- K2NaCdF6 (I4/m, no. 87), Al(Cd), 1 in 4: LDA (remark: doubtful: the average over energy may be far from the value at the Fermi level itself, and can even change the other way) density of states within about 0.4 eV of the Fermi energy 0.524 states/eV per atom
- LiZrCu3Au (R3m, no. 160): LDA calculated electronic band gap 0.00 eV
- RuCo2Ni2 (C2/m, no. 12): HSE (remark: doubtful: it includes the strain energy of another functional's geometry) ΔHf 0.04 eV atom⁻¹
- Cd6SSeTe4 (P3m1, no. 156), Sb(Te) (site 3 of 4), 1 in 12: GGA-PBEsol (remark: doubtful: the moment doesn't fit the electron count, so bands are partly filled on this k-mesh) calculated HOMO-LUMO gap 0.000 eV
- (1 1 0) MgPtPdGe surface (F-43m, no. 216), 4.4 Å film: HSE density of states within about 0.2 eV of the Fermi energy 0.382 states/eV per atom
- (1 1 0) ordered pyrite NaO2 surface, 7.7 Å film: HSE electron affinity (EA) 2.67 eV
- Mg6Si2N (Fm-3m, no. 225), Cd(Mg), 1 in 48: LDA density of states within about 0.4 eV of the Fermi energy 0.346 states/eV per atom
- Hf3Pd5 (P4/mmm), (110) surface, 9.6 Å film: r2SCAN+D3(BJ)-ATM density of states within about 0.2 eV of the Fermi energy 0.589 states/eV per atom
- Cu2Al, thin (001)-oriented layer, about 11 Å thick: LDA work function Φ 4.68 eV
- 1T-NbS2 (P-3m1, no. 164), Au(Nb), 1 in 9: PET-OMAD-S (machine-learned potential) (remark: doubtful: it includes the strain energy of another functional's geometry) energy of substitution 4.43 eV
- C40 CrSi2 (P6222, no. 180), Sn(Cr), 1 in 9: GGA-PBEsol calculated HOMO-LUMO gap 0.000 eV
- ZrTiZnGa (I-4m2), (100) surface, 6.2 Å film: GGA-PBEsol work function Φ 3.87 eV
- Zr8CO3 (C2/m, no. 12), neutral V(Zr) (site 1 of 3), 36-atom cell, from the pure elements: HSE (remark: doubtful: it includes the strain energy of another functional's geometry) E_f 3.78 eV
- L12 MnNi3 (Pm-3m, no. 221), Mg(Mn), 25% Mg: HSE density of states within about 0.4 eV of the Fermi energy 0.334 states/eV per atom, DOS spin polarization near EF -36.24 %, total spin moment ms of the cell 19.28 Bohr magnetons, maximum local spin moment 3.951 Bohr magnetons
- BaRhCu2 (R-3m, no. 166): PET-OMAD-S (machine-learned potential) (remark: without LO-TO splitting) highest Γ-point phonon frequency 234 cm⁻¹
- Y4PtIn3 (P4/mmm, no. 123), Au(Pt), 1 in 4: r²SCAN density of states within about 0.4 eV of the Fermi energy 0.550 states/eV per atom
- MgSb2F8 (C2/m, no. 12), isolated sheet, 2 layers: PBEsol+D3(BJ) (remark: doubtful) me* 2.90 mₑ
- Pt2Sn3 (P63/mmc), Fe substituting for Pt, 8.33% Fe: GGA-PBEsol DOS spin polarization near EF -14.54 %, total spin moment ms of the cell 1.579 Bohr magnetons, maximum local spin moment 1.658 Bohr magnetons
- Pt4SSe5Te2 (P1), neutral Pt vacancy (site 1 of 4), 24-atom cell, from the pure elements: rVV10 E_f 2.44 eV
- (1 0 0) MgCo2B2 surface (I4/mmm, no. 139), 5.1 Å film: SCAN+rVV10 work function Φ 4.70 eV
- (11-20) Nb4NiInC2 surface (P-6m2, no. 187), 4.7 Å film: GGA-PBEsol work function Φ 3.92 eV
- La2Pd3AgP4 (P-4m2, no. 115): optB86b-vdW density of states within about 0.4 eV of the Fermi energy 0.355 states/eV per atom
- Pd10ZnCuBi2 (I4/mmm, no. 139): GGA-PBEsol mean atomic volume 16.6 A^3/atom
- ScTi3In3 (P63/m, no. 176): PET-MAD-S 1.6 (machine-learned potential) mean atomic volume 20.0 A^3/atom
- CeCu2Si2 (I4/mmm, no. 139): GGA-PBEsol mean atomic volume 15.8 A^3/atom [lab value: volume = 16.59 Å³/atom (198 K, diffraction)]
- NbWMo6 (P4/mmm): GGA-PBEsol unit cell dimension a 4.451 Å, c-axis length 6.298 Å
- Hf4S3Se5 (P3m1, no. 156), P(Se) (site 4 of 5), 1 in 20: rVV10 energy of substitution 1.73 eV
- YNiCuSi2 (I-4m2, no. 119), neutral V(Si), 25-atom cell, from the pure elements: PET-OMat-S (machine-learned potential) E_f 2.54 eV
- Na4Lu4SeS7 (R3m, no. 160): PET-OMAD-S (machine-learned potential) G_Hill 29.51 GPa, Young's modulus E in the Hill approximation 74.10 GPa, maximum phonon frequency at Γ (simulation cell) 260.8 cm⁻¹, enthalpy of mixing ΔH_mix from the R-3m end members NaLuSe2 and NaLuS2 0.945 meV/atom, Poisson's ratio (Hill) 0.256, polycrystalline longitudinal elastic wave velocity vl 4.131 km/s
- Pd5CuIn4 (P4/mmm): PET-MAD-S 1.6 (machine-learned potential) elastic stiffness c44 56.87 GPa, Poisson's ratio (Hill) 0.397
- MgZnO2 (P3m1): r²SCAN unit cell dimension a 3.263 Å, c-axis length 5.127 Å
- Sn4PtS3Se7 (Cm), sheet, 2 layers: r²SCAN (remark: doubtful) me* 0.66 mₑ